{"formula": "rhombohedral ordered Ga₀.₆Al₀.₄As", "sg": "R3m", "xc": "PBE+rVV10L", "mean atomic volume [Å³/atom]": 23.4}
{"formula": "rock-salt rubidium chloride", "sg": "Fm-3m", "xc": "PET-OMat-S (machine-learned potential)", "mean atomic volume [Å³/atom]": 37.6, "experiment": "volume = 35.63 Å³/atom (diffraction)"}